formula	symmetry	system	theory	remark	result	expt.
monoclinic As2 Ge1 Si1	Cm	-	DFT-r2SCAN	-	cell volume per atom 41.9 Å3/atom	-
tetragonal Sc1 Sn1 Te1	P4/nmm	(001)-oriented surface	DFT-r2SCAN	-	vacuum work function 5.30 eV	-
zinc-blende CdTe	F-43m	temperature: 300, grain: 50	r2SCAN+rVV10	-	lattice thermal conductivity κ<sub>L</sub> in the c direction at 300 K from the phonon BTE with the r2SCAN functional 5.50 W/mK; κ<sub>L</sub>/κ<sub>L</sub>,bulk for 50 nm grains at 300 K (r2SCAN+vdW) 35 %	thermal conductivity = 0.06 W/(cm K), or 6 W/(m K) (300 K)
TlNi3ScHf3Te8	P3m1	temperature: 300	Boltzmann equation in PET-MAD, on a structure that the potential relaxed and DFT didn't	-	average phonon thermal conductivity at 300 K from Boltzmann transport with an ML potential 0.82 W/mK; lattice thermal conductivity along the most conductive direction at 300 K from the Boltzmann transport equation with a machine-learned potential 1.17 W/mK; lowest principal lattice thermal conductivity (LTC) at 300 K from a phonon BTE calculation with a machine learning potential (MLP) 0.12 W/mK; κ<sub>L</sub> anisotropy (max/min) at 300 K from the phonon BTE with an ML potential 9.67; isotopically pure mean κ<sub>L</sub> at 300 K (MLIP, BTE) 0.83 W/mK; mean ratio of phonon linewidth to phonon frequency at 300 K from the Boltzmann equation with MLIP force constants 2.46 %	-
cubic Nb1 Re1 Te1	F-43m	-	DFT-r2SCAN	-	compression modulus 184 GPa	-
pyrite-type ZnSe2	Pa-3	-	r2SCAN+rVV10	-	formation energy per atom -0.45 eV/atom	-
orthorhombic Ba2 Fe4 O1 S5	Pmc2<sub>1</sub>	-	DFT-r2SCAN	-	formation energy per atom -1.33 eV/atom	-
monoclinic Al2 F12 Sn3	C2/m	-	DFT-r2SCAN	-	cell volume per atom 14.4 Å3/atom	-
rhombohedral Ga1 Ir1 Si6	R-3m	-	DFT-r2SCAN	-	formation energy per atom -0.15 eV/atom	-
cubic Ca1 Fe3 O12 Ti4	Im-3	-	r2SCAN+U	the magnetic order is undecided	largest site-resolved magnetic moment 3.42 μ_B; magnetization 0.67 T; E(lowest non-FM order) − E(FM) 0.0 meV per magnetic atom	ordered moment = 3.78 μB (for Fe, 1.5 K, neutron powder diffraction)
rhombohedral Cu1 Ir2 Li1 Sn2 Zr2	R3m	-	r2SCAN+rVV10	-	compression modulus 165 GPa	-
tetragonal C2 Li1 Si1	I4<sub>1</sub>/a	-	DFT-r2SCAN	-	net spin moment 0.00 μ_B/atom	-
MgFe2PtO6	R3	-	r2SCAN+U	-	net spin moment 0.00 μ_B/atom	-
trigonal C2 Mg6 O7 Ti3	P-3m1	-	DFT-r2SCAN	-	D<sub>calc</sub> 4.09 g cm⁻³; energy relative to the most stable decomposition products 10 meV atom⁻¹; cohesive energy per atom 5.83 eV/atom; density of states at the Fermi level 0.12 per eV per atom	-
cubic Ba1 Bi1 Hg1 Na1	F-43m	-	r2SCAN+rVV10	-	formation energy per atom -0.74 eV/atom	-
triclinic Al6 Ca6 Ga6 Hf6 La6 O48 Sb1 Sc1	P1	-	DFT-r2SCAN	-	shear modulus μ 68 GPa; tensile modulus 176 GPa	-
cubic Mg1 Rh2 Se4	Fd-3m	-	DFT-HSE06	-	calculated minimum direct band gap 1.77 eV	-
Bi2Re2O7	Fd-3m	-	DFT-r2SCAN	-	net spin moment 0.00 μ_B/atom	-
RhTe	R-3m	-	DFT-r2SCAN	-	ratio of the second-largest to the largest principal plasma energy 1; total solar absorptance of a smooth, flat surface 39 %; negative of the ratio of the real to the imaginary part of the permittivity at 1064 nm 0.00; reflectivity at 1064 nm 54 %; difference in %R between polarizations (λ = 1064 nm) 6 points	-
orthorhombic Cu1 K1 O2	Pmmm	(011)-oriented surface	r2SCAN+U	-	E<sub>surf</sub> 0.39 J/m^2	-
hexagonal Lu2 Pd1 Si3	P6<sub>3</sub>/mmc	-	DFT-r2SCAN	-	cell volume per atom 18.1 Å3/atom	-
Ni2RhIr2	C2/m	wavelength: 633, thickness: 10	r2SCAN+rVV10	-	minimum plasma energy over polarizations 3.36 eV; ratio of the second-largest to the largest principal plasma energy 0.65; reflectivity at 633 nm 76 %; negative of the ratio of the real to the imaginary part of the permittivity at 633 nm 0.71; lightness L* 89; CIELAB red–green component 0.00	-
monoclinic Cu2 Se3 Si1	Cc	-	DFT-r2SCAN	-	D<sub>calc</sub> 5.25 g cm⁻³; energy relative to the most stable decomposition products 19 meV atom⁻¹; cohesive energy per atom 3.69 eV/atom	density = 5.15 g/cm³ (β, monoclinic)
rhombohedral Ba1 Fe3 Pt1 Sb12	R-3	(12-32)-oriented surface, spin-paired calculation	DFT-r2SCAN	-	E<sub>surf</sub> 1.04 J/m^2	-
TaReSi4	P4/mmm	spin-orbit: if heavy	Ziman's formula (on r2SCAN's electron-phonon coupling, with PBEsol's spin-orbit correction)	-	r2SCAN phonon-limited temperature coefficient of resistivity α at 300 K with any correction for spin-orbit coupling 0.401 % per K	-
hexagonal Na1 Nb1 S2	P6<sub>3</sub>/mmc	-	DFT-HSE06	-	calculated band gap 1.14 eV	-
tetragonal As4 Sn3	I-42m	-	r2SCAN+rVV10	-	compression modulus 41 GPa	-
triclinic Hg5 O14 S4	P-1	-	rev-vdW-DF2	-	formation energy per atom -0.99 eV/atom	-
orthorhombic Cs3 Sb2 Tl1	Ibam	temperature: 300	Boltzmann equation in PET-MAD, on a structure that the potential relaxed and DFT didn't	-	κ<sub>C</sub>/(κ<sub>P</sub> + κ<sub>C</sub>) at 300 K (phonon BTE, ML potential) 22.00 %; proportion of heat-carrying phonon scattering due to 4-phonon interactions at 300 K (Peierls-Boltzmann equation, machine-learning force field) 20.0 %; phonon mean-free-path at a normalised accumulated thermal conductivity of 0.5 at 300 K (Peierls–Boltzmann equation, ML interatomic potential) 7.6 nm; BTE-calculated a-axis lattice thermal conductivity κ<sub>L</sub> at T = 300 K using a machine learning potential (MLP) 0.29 W/mK; lattice contribution to the thermal conductivity along b at 300 K (Boltzmann transport, ML interatomic potential) 0.23 W/mK; κ<sub>ph</sub> ∥ c (300 K, BTE, ML potential) 0.39 W/mK	-
orthorhombic Ag3 Al5 Se9	Pna2<sub>1</sub>	-	DFT-HSE06	-	calculated minimum direct band gap 2.42 eV	-
tetragonal Bi1 Na3 Nd1	P4/nmm	-	DFT-r2SCAN	-	formation energy per atom -0.39 eV/atom	-
trigonal Ga9 Li2 Na1 P12 Sn3	P3m1	-	r2SCAN+rVV10	-	cell volume per atom 21.4 Å3/atom	-